DFT results

Calculations on Zr2S2SeTe [P3m1, #156] with HSE06+D3(BJ) yield a density of states within about 0.2 eV of the Fermi level of 0.183 states/eV per atom, a shear modulus (Hill average) of 28.07 GPa, a Young's modulus (Hill average) of 68.25 GPa, an elastic constant C11 of 108.0 GPa, an elastic constant C12 of 17.01 GPa and an elastic constant C13 of 16.24 GPa.
Calculations on TaCoIrAl [Pmmm, #47] with PBEsol+SOC yield a density of states within about 0.2 eV of the Fermi level of 0.753 states/eV per atom, a largest spin moment on one atom of 0.507 μB and a largest orbital moment on one atom, in size of 0.012 μB.
With HSE06, we obtain for Mg2Sc2Ni [I4/mmm, #139] a density of states within about 0.2 eV of the Fermi level of 0.394 states/eV per atom, a shear modulus (Hill average) of 36.90 GPa, a Young's modulus (Hill average) of 92.09 GPa, an elastic constant C11 of 146.7 GPa, an elastic constant C12 of 14.26 GPa and an elastic constant C13 of 43.33 GPa.
With HSE06, we obtain for hexagonal PtSn (+0.75% biaxial strain in the (0001) plane) a density of states within about 0.2 eV of the Fermi level of 0.304 states/eV per atom, a mean Fermi velocity of 12.57 10⁵ m/s, an energy relative to the unstrained cell of 1.823 meV/atom and a mean in-plane stress, positive in tension of 2.091 GPa.
With r2SCAN, we obtain for BaCu2Al [P6_3/mmc, #194] a density of states within about 0.2 eV of the Fermi level of 0.511 states/eV per atom.
With OFR2, we obtain for Cs2NaZnF6 [Fm-3m] (at 16 GPa) (remark: doubtful: the average over energy may be far from the value at the Fermi level itself, and can even change the other way) a density of states within about 0.2 eV of the Fermi level of 1.031 states/eV per atom.
With r2SCAN, we obtain for divanadium hydride [C222, #21] a density of states within about 0.2 eV of the Fermi level of 0.642 states/eV per atom, a mean Fermi velocity of 3.544 10⁵ m/s, a Drude plasma energy (mean over directions) of 5.233 eV and a resistivity times mean free path, ρλ (mean over directions) of 7.642 10⁻¹⁶ Ω m².
With r²SCAN+SOC, we obtain for Ta4W [R-3m, #166] (on the lattice of V4W) a density of states within about 0.2 eV of the Fermi level of 0.779 states/eV per atom.
Calculations on SrCuSi [P4/nmm, #129] (on the lattice of SrIrSi) with r2SCAN yield a density of states within about 0.2 eV of the Fermi level of 0.438 states/eV per atom, a Drude plasma energy (mean over directions) of 3.540 eV, a Drude plasma energy (in the basal plane) of 3.993 eV, a Drude plasma energy (along c) of 2.389 eV, a resistivity times mean free path, ρλ (mean over directions) of 21.56 10⁻¹⁶ Ω m² and a resistivity times mean free path, ρλ (in the basal plane) of 17.58 10⁻¹⁶ Ω m².
Calculations on Ca2CdNSb [P4/mmm] with optB86b-vdW yield a density of states within about 0.2 eV of the Fermi level of 0.116 states/eV per atom.
Calculations on Mg2ZnAl [P6_3/mmc, #194] with PBEsol yield a density of states within about 0.2 eV of the Fermi level of 0.367 states/eV per atom.
Calculations on HfMo3C2N2 [P-3m1, #164] with HSE06 yield a density of states within about 0.2 eV of the Fermi level of 0.149 states/eV per atom.
With HSE06, we obtain for ZnCu2 [Fd-3m, #227] a density of states within about 0.2 eV of the Fermi level of 0.309 states/eV per atom.
In experiments on unstrained Co2B (tetragonal CuAl2-type, I4/mcm), the ordered moment is 0.8 μB (for Co). With optB88-vdW, we obtain for Co2B [I4/mcm] (+1.6% biaxial strain in the (001) plane, other dimensions held) a density of states within about 0.2 eV of the Fermi level of 1.109 states/eV per atom, a spin polarisation near the Fermi level of -51.20 % and a largest spin moment on one atom of 0.990 μB.
With SCAN, we obtain for ordered Hf1.5Ti0.5Rh [P4mm, #99] (-2.25% biaxial strain in the (001) plane, other dimensions held) a density of states within about 0.2 eV of the Fermi level of 0.528 states/eV per atom, an energy relative to the unstrained cell of 22.91 meV/atom and a mean in-plane stress, positive in tension of -10.09 GPa.
Calculations on ZrFe4Pd [F-43m, #216] with WC yield a density of states within about 0.2 eV of the Fermi level of 0.973 states/eV per atom, a spin polarisation near the Fermi level of -30.91 % and a largest spin moment on one atom of 2.160 μB.
With r2SCAN, we obtain for TaNb6Zn [Pm-3, #200] a density of states within about 0.2 eV of the Fermi level of 1.081 states/eV per atom.
Calculations on Sr2AlO4 [I4/mmm, #139] with LDA (remark: doubtful: the average over energy may be far from the value at the Fermi level itself, and can even change the other way) yield a density of states within about 0.2 eV of the Fermi level of 1.032 states/eV per atom.
Calculations on LaRhSi3 [I4mm, #107] with HSE06 yield a density of states within about 0.2 eV of the Fermi level of 0.277 states/eV per atom.
With r2SCAN, we obtain for TiTaSi [P4/nmm, #129] a density of states within about 0.2 eV of the Fermi level of 0.548 states/eV per atom, a Drude plasma energy (mean over directions) of 4.235 eV, a Drude plasma energy (in the basal plane) of 4.783 eV, a Drude plasma energy (along c) of 2.838 eV, a resistivity times mean free path, ρλ (mean over directions) of 14.24 10⁻¹⁶ Ω m² and a resistivity times mean free path, ρλ (in the basal plane) of 12.05 10⁻¹⁶ Ω m².
With WC, we obtain for ZrCo2P2 [P-3m1, #164] (at 4.5 GPa) a density of states within about 0.2 eV of the Fermi level of 0.818 states/eV per atom.
With PBEsol, we obtain for PdIrGe [P6_3mc, #186] a density of states within about 0.2 eV of the Fermi level of 0.403 states/eV per atom, a shear modulus (Hill average) of 50.57 GPa, a Young's modulus (Hill average) of 139.3 GPa, an elastic constant C11 of 325.7 GPa, an elastic constant C12 of 224.9 GPa and an elastic constant C13 of 162.1 GPa.
With r²SCAN+SOC, we obtain for L21 MnCo2Al a density of states within about 0.2 eV of the Fermi level of 0.562 states/eV per atom, a largest spin moment on one atom of 2.943 μB and a largest orbital moment on one atom, in size of 0.012 μB.
Calculations on RbAgZnO2 [I4mm] with LDA yield a density of states within about 0.2 eV of the Fermi level of 0.094 states/eV per atom.
Calculations on Ag2CdPbS2Se2 [Fmm2, #42] with r²SCAN+SOC yield a density of states within about 0.2 eV of the Fermi level of 0.076 states/eV per atom.
With PBEsol, we obtain for Ag2Al [Cmmm, #65] a density of states within about 0.2 eV of the Fermi level of 0.257 states/eV per atom.
Calculations on HgSbP [Cm, #8] with r²SCAN+D3(BJ) yield a density of states within about 0.2 eV of the Fermi level of 0.077 states/eV per atom.
With mTASK, we obtain for InGaBAlSb4 [Pm] a density of states within about 0.2 eV of the Fermi level of 0.015 states/eV per atom.
Calculations on YPdHgGe2 [I-4m2, #119] with HSE06 yield a density of states within about 0.2 eV of the Fermi level of 0.187 states/eV per atom, a shear modulus (Hill average) of 38.02 GPa, a Young's modulus (Hill average) of 101.1 GPa, an elastic constant C11 of 141.3 GPa, an elastic constant C12 of 71.06 GPa and an elastic constant C13 of 77.78 GPa.
With PBEsol+D3(BJ), we obtain for AgSnF6 [P-1] (-1.5% biaxial strain in the (001) plane) a density of states within about 0.2 eV of the Fermi level of 0.641 states/eV per atom.
With HSE06, we obtain for Pd2In3 [P-3m1] a density of states within about 0.2 eV of the Fermi level of 0.234 states/eV per atom.
With LDA, we obtain for BaSbP [Cmmm] (at 4.5 GPa) (remark: doubtful) a density of states within about 0.2 eV of the Fermi level of 0.276 states/eV per atom.